Crystal	Space group	Case	Theory	Remark	Result	measured
trigonal LuY2Ni3Sb3	#156	ε_[11-20] = -2%, uniaxial	PET-MAD-S 1.6+D3(BJ) (machine-learned potential)	-	volume 20 Å³/atom	-
Gd2Rh9B4C2	P6/mmm	-	PBE+U	-	volume 14 Å³/atom	-
trigonal WGe2SiO8	#156	-	DFT-PBEsol	-	volume 22 Å³/atom	-
B2AsSb	P-4m2	-1% biaxial strain in the (001) plane	DFT-r2SCAN	without LO-TO splitting	highest Γ-point phonon frequency 692 cm^-1	-
tetragonal Pb4SnS3Se2	#107	-	DFT-r2SCAN	doubtful: the gap is so narrow that the bands may be inverted	CBM effective mass 0.21 m0	-
monoclinic HfTaN	#6	-	PET-OMat-S (machine-learned potential)	-	minimum optical phonon frequency ω_min at the Γ point (imaginary modes negative) 75.32 cm^-1	-
AlB3N2As2	Pmm2	at 4 GPa	GW (G0W0@PBE)	-	theoretical bandgap energy 0.7 eV	-
hexagonal Au3Ag3Ga2	#187	at the lattice parameters of Au3Ag3Sn2	PW91	-	theoretical bandgap energy 0.0 eV	-
trigonal Se	#152	-1.5% equibiaxial strain in (0001)	r²SCAN+D3(BJ)	doubtful: it relaxed to a cell whose proportions differ from the given one's by over 8%	volume 26 Å³/atom	unstrained Se (P3221): volume 27.10 Å³/atom (diffraction)
ZrTi4N5	R-3m	+1.6% biaxial strain in the (0001) plane	DFT (LDA)	-	strain component in the direction normal to (0001) -1.228 %	-
monoclinic Na3BN2	#14	-1.6% equibiaxial strain in (100)	DFT-PBEsol	-	orientationally averaged effective hole mass (harmonic average) 2.947 m0; ΔE vs. the undeformed cell 1.982 meV atom⁻¹; average of the two in-plane principal stresses (tension taken as positive) -1.403 GPa	-
orthorhombic VSi	#65	-	PET-OMAD-S (machine-learned potential)	-	volume 13 Å³/atom	-
cubic Eu2PtAu	#225	+2.4% equibiaxial strain in (001)	DFT-PBE	doubtful	density of states N(E) averaged over approximately EF ± 0.2 eV 1.374 states/eV per atom; electron spin polarization in an energy window around EF 66.75 %	-
cubic MgH2	#225	-	DFT-PBEsol	-	density of states N(E) averaged over approximately EF ± 0.2 eV 0.084 states/eV per atom; E − E_rutile 90.10 meV atom⁻¹	-
rhombohedral ScGa2AlO6	#146	ε_[0001] = +1.2%, uniaxial	PET-OMAD-S (machine-learned potential)	-	ΔE vs. the undeformed cell 1.147 meV atom⁻¹; longitudinal stress in uniaxial tension (+) or compression (−) 3.260 GPa	-
orthorhombic ZnMnTe2	#47	+2.25% equibiaxial strain in (010)	optB88-vdW	-	volume 25 Å³/atom	-
tetragonal Ba2Cd2BiAsF2	#99	-1% equibiaxial strain in (001)	PET-MAD-S 1.6+D3(BJ) (machine-learned potential)	-	ΔE vs. the undeformed cell 1.069 meV atom⁻¹; average of the two in-plane principal stresses (tension taken as positive) -0.724 GPa	-
PbZrO3	P4mm	on the lattice of PbTiO3	DFT (LDA)	-	minimum optical phonon frequency ω_min at the Γ point (imaginary modes negative) 42.98 cm^-1	-
In2F	P-3m1	-	DFT-PBE	-	volume 22 Å³/atom	-
Zr2TiN3	C2/m	-	DFT-PBE	doubtful: it includes the strain energy of another functional's geometry	ΔE vs. P21/m order -3.506 meV atom⁻¹	-
tetragonal MoWO5	#107	P = 9 GPa	r²SCAN+SOC	-	density of states N(E) averaged over approximately EF ± 0.2 eV 0.369 states/eV per atom	-
trigonal TlAu3NI	#156	-	DFT-PBEsol	-	mass per unit volume 9.826 g/cm^3; mean nearest-neighbour distance 2.374 Å; cell length a 5.683 Å; c-axis lattice parameter 5.657 Å; Tl-site bond length averaged over the 12 nearest neighbours 3.416 Å	-
rhombohedral MgGeN2	#166	-	DFT-r2SCAN	-	orientationally averaged effective hole mass (harmonic average) 0.683 m0	-
tetragonal SrRuO3	#140	+0.8% equibiaxial strain in (001)	DFT-PBEsol	-	total magnetic moment per atom 0.3 Bohr magnetons per atom	unstrained SrRuO3 (perovskite): saturation moment per atom 0.32 μB (approximate, ground state)
monoclinic TaSbO5	#10	-	DFT-PBEsol	-	orientationally averaged effective hole mass (harmonic average) 1.589 m0	-
hexagonal GaTe	-	-	DFT (LDA)	-	K0 28 GPa	GaTe (C2/m): bulk modulus 30 GPa (lattice constants under pressure)
trigonal W2S3Te	#156	-	HSE06@PBE	-	theoretical minimum direct energy gap 1.637 eV	-
FePtPdNi	R3m	-1% biaxial strain in the (10-10) plane	PET-OMat-S (machine-learned potential)	-	volume 13 Å³/atom	-
tetragonal InBSb2	#115	-	DFT-PBE	without LO-TO splitting	highest Γ-point phonon frequency 471 cm^-1	-
monoclinic TiV3O8	#12	+1.5% [100]/[010] shear strain	SevenNet-l3i5 (machine-learned potential)	-	ΔE vs. the undeformed cell 0.575 meV atom⁻¹; shear stress σs 1.177 GPa	-
half-Heusler ZrPtGe	#216	at the lattice parameters of TiPtGe	AM05	without LO-TO splitting	highest Γ-point phonon frequency 256 cm^-1	-
Zn3Bi2S2Cl8	C2/m	-	PBE+D3	-	theoretical bandgap energy 2.7 eV	-